Y3Ru2Ni (space group P4/mmm) was studied in SevenNet-0 (machine-learned potential), where its mean atomic volume equals 19.8 A^3/atom.
Sc6In2O (space group Fm-3m) was studied in HSEsol, where its calculated energy gap equals 0.00 eV.
Within r2SCAN, rhombohedral BeMg3S3Se (space group R3m) is found to have a mean atomic volume of 21.4 A^3/atom.
Within PBEsol, monoclinic Al2As3In2Sb (space group Cm) is found to have a calculated lowest direct band-gap energy E_dir of 0.287 eV.
Within SevenNet-0 (machine-learned potential), Hf2CN4 (space group P-3m1) is found to have a mean atomic volume of 12.3 A^3/atom.
Within r2SCAN, monoclinic GeO8Si3 (space group P2/m) (remark: without LO-TO splitting) is found to have a highest-frequency Γ mode without LO–TO splitting of 972 cm-1.
rhombohedral HgIn4Sb4Se (space group R3m) (on the lattice of HgIn4As4Se) was studied in r2SCAN (remark: without LO-TO splitting), where its highest-frequency Γ mode without LO–TO splitting equals 252 cm-1.
Within PBEsol, rhombohedral Ge2Sn3 (space group R3m) (+3% biaxial strain in the (0001) plane) (remark: without LO-TO splitting) is found to have a highest-frequency Γ mode without LO–TO splitting of 213 cm-1.
Within LDA, rhombohedral Al2MgSe4 (space group R-3m) is found to have a mean atomic volume of 23.4 A^3/atom.
tetragonal Au2GaLaZn (space group I-4m2) was studied in r2SCAN, where its density of electronic states g(E) within roughly 0.2 eV on either side of the Fermi level equals 0.605 states/eV per atom, its isotropically averaged Drude plasma energy equals 5.240 eV, its unscreened plasma energy in the basal plane equals 5.717 eV, its bare c-axis plasma frequency ω_p,c equals 4.125 eV, its direction-averaged ρλ equals 11.40 10⁻¹⁶ Ω m² and its resistivity–mean free path product in the basal plane equals 9.354 10⁻¹⁶ Ω m².
Within HSE06, wolframite-type MgMoO4 (space group P2/c) (at 6 GPa) is found to have a calculated energy gap of 4.11 eV. As measured, MgMoO4 (C2/m) has an optical gap of 4.97 eV (the energy at which the edge's Urbach tails converge, from 100 to 500 K, by optical absorption, on a single crystal).
Within r2SCAN, tetragonal CaLa2Zn (space group P4mm) is found to have a mean atomic volume of 32.1 A^3/atom.
hexagonal Au5In (space group P-6m2) was studied in PBEsol, where its bulk resistivity at room temperature equals 6.7 uOhm cm.
MnAu2Ga (space group Fm-3m) (on the lattice of MnCu2Ga) was studied in WC, where its net spin moment equals 0.85 μB per atom.
Within SOGGA11, cubic spinel CdIn2O4 (-1.2% biaxial strain in the (111) plane) is found to have a mean atomic volume of 14.5 A^3/atom. Measurements on unstrained CdIn2O4 (Fd-3m) find a volume of 13.75 Å³/atom (diffraction).
rhombohedral CaGaNi2 (space group R-3m) was studied in PBEsol, where its C13 equals 23.92 GPa, its C33 equals 99.66 GPa, its C44 equals 16.43 GPa, its isotropically averaged Drude plasma energy equals 5.491 eV, its unscreened plasma energy in the basal plane equals 6.378 eV and its bare c-axis plasma frequency ω_p,c equals 3.017 eV.
Within PBEsol, VFe3 (space group Pm-3m) (+0.5% uniaxial strain along [111]) (remark: doubtful) is found to have a mean atomic volume of 10.8 A^3/atom.
orthorhombic Al2AsIn2PSb2 (space group Fmm2) (+2% uniaxial strain along [100], other dimensions held) was studied in LDA, where its calculated energy gap equals 0.19 eV.
Ni9CdIn2 (space group P-3m1) was studied in PBEsol, where its K_0 equals 177 GPa.
Within r2SCAN, MgCdZn3Te5 (space group R3m) is found to have a lowest zone-centre optic mode frequency (negative when imaginary) of 23.94 cm-1, an average κ_L at room temperature of 5.791 W/mK, a basal-plane (⊥ c) lattice thermal conductivity at room temperature of 6.773 W/mK and a mean κ_lat of the monoisotopic crystal at room temperature of 5.964 W/mK.
NbOs3 (space group Pm-3m) was studied in HSE06, where its calculated energy gap equals 0.00 eV.
trigonal I6IrLiRb2 (space group P-3m1) (at 4 GPa) was studied in LDA, where its mean atomic volume equals 29.3 A^3/atom.
Within PET-OMAD-S (machine-learned potential), tetragonal MoSbZn (space group I4mm) is found to have a formation enthalpy of 0.11 eV/atom.
trigonal Ba2Cl2S (space group P-3m1) was studied in rVV10 (remark: doubtful), where its hole effective mass (harmonic mean over directions) equals 3.240 m0.
Within HSE06, Pt2ZnB (space group Imma) is found to have a density of electronic states g(E) within roughly 0.4 eV on either side of the Fermi level of 0.193 states/eV per atom.
Within r²SCAN+SOC, rhombohedral Al4As2InSb3 (space group R3m) (remark: doubtful: it includes the strain energy of another functional's geometry) is found to have a formation enthalpy of -0.34 eV/atom.
Within PBEsol, orthorhombic AsPRu4Si2Sr2 (space group Amm2) (remark: doubtful: it relaxed to a cell whose proportions differ from the given one's by over 8%) is found to have a K_0 of 96 GPa.
monoclinic Al2Li2Se3Te (space group C2) was studied in r2SCAN, where its mean atomic volume equals 24.8 A^3/atom.
monoclinic Al2AsIn2N3 (space group Pm) was studied in LDA, where its mean atomic volume equals 14.9 A^3/atom.
orthorhombic PtRhTiV (space group Pmmm) was studied in HISS, where its density of electronic states g(E) within roughly 0.4 eV on either side of the Fermi level equals 0.480 states/eV per atom, its maximum zone-centre vibrational frequency of the computational cell equals 275.9 cm-1 and its mixing energy relative to V2RhPt and Ti2RhPt in the P4/mmm structure equals -37.86 meV atom⁻¹.
tetragonal AlAu4Mg3 (space group P4/mmm) was studied in r2SCAN, where its bulk resistivity at room temperature equals 9.2 uOhm cm.
Within DSH, cubic F2Sr (space group Fm-3m) is found to have a calculated energy gap of 12.58 eV.